compound & symmetry & system & expt. & method & remark & result \\
\hline
palladium & - & (111) film, t ≈ 9 Å, outermost Pd atoms replaced with Ag & - & DFT-PBEsol & - & density of states within about 0.2 eV of the Fermi energy 0.764 states/eV per atom \\
SnGeSb₂Te₅ & Cm & (010) face, d_slab = 9.3 Å & - & DFT (LDA) & doubtful: it includes the strain energy of another functional's geometry & E_surf 0.3 J/m^2 \\
Ti₂TaC₃ & Immm & - & - & DFT-PBE & - & a-axis length 3.103 Å; lattice constant b 4.392 Å; lattice parameter c 9.303 Å; crystal density 8.192 g cm⁻³; average nearest-neighbor distance 2.182 Å; shortest interatomic contact 2.174 Å \\
C40 niobium disilicide & - & (0001) face, d_slab = 10.9 Å & - & DFT-PBEsol & - & E_surf 2.5 J/m^2 \\
GePtS₂Se₂ & P2/m & sheet, 1 monolayer & - & rVV10 & - & average nearest-neighbor distance 2.471 Å; distance between the outermost atomic planes 2.920 Å; a-axis length 3.618 Å; lattice constant b 6.269 Å \\
GeSc₂Te₄ & - & substitutional Pb on the Sc site (PbSc) in a sheet, 1-in-8 replacement & - & DFT-PBEsol & doubtful: the moment doesn't fit the electron count, so bands are partly filled on this k-mesh & total spin moment ms of the cell 0.552 μB; highest spin moment of any atom 0.054 μB \\
Al₅P₂As₃ & I4̄m2 & (100) face, d_slab = 7.9 Å & - & DFT-HSE06 & - & CBM depth below vacuum 4.1 eV \\
Sn₄As₃ & R3̄m & neutral Sn interstitial (Snᵢ), 28-atom cell, Sn-rich growth conditions & - & LAK & doubtful: it includes the strain energy of another functional's geometry & E_f 3.2 eV \\
TaSbO₅ & Pm & substitutional F on the O site (FO) (next to 2 Sb), 1-in-20 replacement & - & SevenNet-l3i5+D3(BJ) (machine-learned potential) & doubtful & energy of substitution -1.1 eV \\
aluminium arsenide & - & (110) face, d_slab = 8.1 Å & AlAs (F-43m): ionisation energy = 6 eV & DFT-PBE & - & ionization energy 5.4 eV \\
AlGaP₂ & R3m & neutral O interstitial (Oᵢ), pure-element reservoirs, 28-atom supercell & - & SevenNet-l3i5 (machine-learned potential) & - & E_f -1.7 eV \\
Ga6P3As2Sb & P3m1 & neutral Ga vacancy (next to 1 As and 3 P), 36-atom cell, from the pure elements & - & DFT-r2SCAN & doubtful: it includes the strain energy of another functional's geometry & E_f 3.9 eV \\
CoNi2Si6 & Immm & (001) surface, 5.7 Å film & - & DFT-PBE & - & calculated bandgap 0.0 eV \\
Si₃CGe₂ & I4̄m2 & neutral vacancy on the Si sublattice (VSi) (next to 2 Ge and 2 Si), pure-element reservoirs, 30-atom supercell & - & DFT-PBEsol & - & E_f 0.9 eV \\
zinc-blende ZnO & - & (110) face, d_slab = 8.1 Å & ZnO (P63mc): ionisation energy = 8 eV (approximate) & DFT-PBEsol & - & ionization energy 6.0 eV \\
Ga₂In₂SSe₃ & P3m1 & - & - & PBE+D2 & doubtful: it includes the strain energy of another functional's geometry & formation energy -0.4 eV/atom \\
TiHf₂S₆ & C2/m & sheet, 1 monolayer & - & rev-vdW-DF2 & - & CBM depth below vacuum 5.8 eV \\
Zr₃Hf₂Si₂N₃ & Immm & - & - & vdW-DF-C09 & - & density of states within about 0.4 eV of the Fermi energy 0.358 states/eV per atom \\
Bi₂Sb₂S₃TeSe₂ & Pm & - & - & r²SCAN+rVV10 & - & hole eff. mass (directional harmonic avg.) 0.518 m0 \\
r-BN & R3m & - & - & non-SCC DFTB+LJ (tight binding) & - & hole eff. mass (directional harmonic avg.) 0.981 m0 \\
NiZrSi₂ & Pmn2₁ & - & - & PET-OMat-S (machine-learned potential) & - & lowest ω_opt(Γ) (< 0 if imaginary) 104.3 cm⁻¹ \\
PtBaP & P2₁3 & substitutional As on the P site (AsP), 1-in-16 replacement & - & SevenNet-l3i5 (machine-learned potential) & - & energy of substitution 0.2 eV \\
GeSi₂N₄ & P2₁/m & neutral H interstitial (Hᵢ), pure-element reservoirs, 28-atom supercell & - & SCAN & doubtful: it includes the strain energy of another functional's geometry & E_f 3.1 eV \\
Al₄AsP₃ & P4̄3m & - & - & PET-OMAD-S+D3(BJ) (machine-learned potential) & - & bulk modulus B0 83 GPa \\
Lu₃YO₆ & R3 & - & - & DFT-PBE & doubtful: it includes the strain energy of another functional's geometry & Y₂O₃–Lu₂O₃ mixing energy (R3̄c endmembers as reference) -0.219 meV/atom \\
monoclinic β-molybdic oxide & - & - & MoO3 (Pnma): formation enthalpy = -744.5 kJ/mol (powder, combustion calorimetry) & DFT-PBEsol & doubtful & formation energy -2.0 eV/atom \\
Nb6BiSb & Pm-3 & neutral Nb-on-Sb antisite, 32-atom cell, from the pure elements & - & PET-OMAD-S (machine-learned potential) & - & E_f 1.4 eV \\
chromium diantimonide & Pnnm & (001) face, d_slab = 6.3 Å & - & DFT-PBEsol & not the ground state & workfunction 4.2 eV \\
ZnCdMg₂S₄ & Pm & - & - & DFT (LDA) & - & hole eff. mass (directional harmonic avg.) 0.634 m0 \\
NbMoCo2Si2 & Pmn21 & - & - & DFT-PBE & - & calculated bandgap 0.0 eV \\
gallium(III) antimonide & - & (110) face, d_slab = 8.8 Å & bulk GaSb (zincblende, F-43m): band gap = 0.81 eV (4 K) & r²SCAN+D4 & - & calculated bandgap 0.8 eV \\
CuScTe₂ & P3m1 & (112̄0) face, d_slab = 4.2 Å & - & DFT-r2SCAN & - & CBM depth below vacuum 3.9 eV \\